Simulation summary

We ran HSE06 hybrid DFT on ordered Sn0.5Si0.5O2 in P2, No. 3 (-1.6% biaxial strain in the (100) plane) and found that its calculated band gap is 4.00 eV.
We ran PBE+D3 on SiGe2N4 in P21/m and found that its calculated band gap is 2.82 eV.
We ran DFT-LDA on AuCuSn2 in Imm2, No. 44 (+3% biaxial strain in the (100) plane, other dimensions held) and found that its density of states within about 0.2 eV of the Fermi level is 0.371 states/eV per atom.
We ran r2SCAN+D3(BJ) on TaWS4 in P-6m2, No. 187 (-1.5% biaxial strain in the (0001) plane) and found that its density of states within about 0.2 eV of the Fermi level is 0.378 states/eV per atom, its energy relative to the unstrained cell is 7.984 meV/atom and its mean in-plane stress, positive in tension is -4.650 GPa.
We ran DFT (PBE) on Mg7V in Fm-3m, No. 225 (remark: not the ground state) and found that its density is 2.124 g/cm³, its mean distance to the nearest neighbour is 3.126 Å, its lattice constant a is 8.843 Å and its mean distance from the V site to its 12 nearest neighbours is 3.126 Å.
When SiO2 in P6222 (+1.2% biaxial strain in the (10-10) plane) is calculated with r2SCAN meta-GGA, the energy relative to the unstrained cell is 2.539 meV/atom and the mean in-plane stress, positive in tension is 2.668 GPa.
We ran PET-OMat-S (machine-learned potential) on ThGeO4 in I41/a (+0.75% biaxial strain in the (001) plane) and found that its volume is 13.1 Å³/atom. When unstrained ThGeO4 (I41/amd) is measured, the volume is 14.24 Å³/atom (diffraction).
When Chevrel-phase LiMo6Se8 (+3% uniaxial strain along [1-100], other dimensions held) is calculated with DFT (PBEsol), the mean distance to the nearest neighbour is 2.528 Å, the shortest distance from Li to its first shell of neighbours is 2.521 Å and the longest distance from Li to its first shell of neighbours is 2.521 Å.
When Cu3SbS4 in I-43m, No. 217 (on the lattice of Na3SbS4) is calculated with AM05, the density of states within about 0.2 eV of the Fermi level is 0.720 states/eV per atom.
When TiNi2Ag in Fm-3m is calculated with DFT (PBEsol), the volume is 13.0 Å³/atom.
We ran DFT (PBE) on Fe3AuSi6 in R-3m and found that its formation energy is -0.22 eV/atom.
We ran DFT (PBEsol) on MgFeO2 in R-3m, No. 166 and found that its density of states within about 0.2 eV of the Fermi level is 0.407 states/eV per atom, its mean Fermi velocity is 2.074 10⁵ m/s, its spin polarisation near the Fermi level is -100 % and its largest spin moment on one atom is 3.485 μB.